Computed values

Within HSE, the (010) surface of Cu2SnS3 (Cc) (5.7 Å film) is found to have an electron affinity (EA) of 4.81 eV.
A neutral magnesium vacancy in cubic perovskite RbMgF3 (35-atom cell, chemical potentials of the pure elements) was studied in SevenNet-l3i5 (machine-learned potential), where its formation energy E_f equals 11.14 eV.
Al2PSb (P3m1) was studied in GGA-PBEsol, where its a-axis length equals 4.095 Å, its lattice parameter c equals 6.773 Å, its density equals 3.490 g/cm3, its average nearest-neighbor distance ⟨dNN⟩ equals 2.452 Å and its average distance between P and its 4 nearest neighbours equals 2.438 Å.
A neutral scandium vacancy (site 1 of 4) in Sc8InGaAl2N12 (P-1) (24-atom cell, chemical potentials of the pure elements) was studied in SevenNet-0 (machine-learned potential), where its formation energy E_f equals 8.02 eV.
The (11-20) face of Cs2PtC2 (P-3m1) (film thickness 8.6 Å) was studied in r²SCAN, where its surface formation energy equals 0.35 J/m2.
Within LDA, a neutral sulfur interstitial in NbS2 (P63/mmc) (supercell of 24 atoms) (remark: doubtful) is found to have a N(E) within ~0.4 eV of EF of 0.437 states/eV per atom.
Within HSE06@PBE, an ultrathin sheet of CdCl2 (R-3m) (4 ML) is found to have an electron affinity (EA) of 4.04 eV.
The (010) face of ordered NbW0.5Mo0.5 (Cmmm) (film thickness 6.8 Å) was studied in GGA-PBE, where its calculated band gap equals 0.00 eV.
Within GGA-PBE, the (11-20) face of wurtzite GaP (P63mc) (film thickness 7.8 Å) is found to have an average nearest-neighbor distance ⟨dNN⟩ of 2.342 Å, a slab thickness d between the centres of the outermost atoms of 6.187 Å and a smallest interatomic separation of 2.319 Å.
Within GGA-PBEsol, the (11-20) face of LiVO2 (R-3m) (film thickness 5.5 Å) is found to have a N(E) within ~0.2 eV of EF of 0.100 states/eV per atom.
Within PET-OMat-S (machine-learned potential), CoCuSi2 (Pmn21) (remark: doubtful: it relaxed to a cell whose proportions differ from the given one's by over 8%) is found to have a lowest zone-center optical phonon frequency (negative if imaginary) of 120.2 cm⁻¹.
As measured, TlI (Cmcm) has an electron affinity of 3 eV (p-type). An ultrathin sheet of orthorhombic TlI (1-layer) was studied in LDA, where its electron affinity (EA) equals 2.91 eV.
A germanium-on-boron substitution (next to 4 N) in B4N3As (Pmm2) (dopant: Ge, 12.5%) was studied in GGA-PBEsol, where its N(E) within ~0.4 eV of EF equals 0.161 states/eV per atom.
Measurements on bulk GaP0.5As0.5 (alloy, F-43m) find a band gap of 2.0 eV (300 K). The (11-20) face of ordered GaP0.5As0.5 (P3m1) (film thickness 9.8 Å) was studied in GGA-PBEsol, where its calculated band gap equals 1.32 eV.
A neutral Mo vacancy in KMo2AgC2 (P-6m2) (24-atom cell) was studied in r²SCAN+rVV10, where its N(E) within ~0.4 eV of EF equals 0.528 states/eV per atom.
An iodine-on-tellurium substitution (site 1 of 3) in Mo4S3Se2Te3 (Cm) (dopant: I, 16.7%) was studied in GGA-PBE, where its calculated largest eigenvalue gap in the neighborhood of the Fermi level equals 0.454 eV and its calculated electronic gap between occupied and empty levels equals 0.000 eV.